LiPt2 (Fd-3m): theory against experiment

Volume
- measured: 18.29 Å³/atom (diffraction)
- calculated, HSE03: 16.74 Å³/atom
- calculated, DFT-LDA: 16.16 Å³/atom
- calculated, r2SCAN meta-GGA: 16.74 Å³/atom
- calculated, SevenNet-0 (machine-learned potential): 17.24 Å³/atom
- calculated, PET-OMat-S (machine-learned potential): 17.12 Å³/atom
- calculated, GGA-PBEsol: 16.52 Å³/atom
- calculated, PET-OMAD-S (machine-learned potential): 16.5 Å³/atom
- calculated, WC: 16.59 Å³/atom
- calculated, GGA-PBE: 17.11 Å³/atom
- calculated, OFR2: 16.55 Å³/atom
- calculated, SCAN+rVV10: 15.94 Å³/atom
- calculated, r2SCAN+SOC: 16.7 Å³/atom
- calculated, CHGNet 0.3.0 (machine-learned potential): 17.23 Å³/atom
- calculated, HSE06 hybrid DFT: 16.68 Å³/atom

Lattice constant a
- measured: 7.6 Å (diffraction)
- calculated, GGA-PBE: 7.432 Å
- calculated, GGA-PBEsol: 7.344 Å
- calculated, r2SCAN meta-GGA: 7.38 Å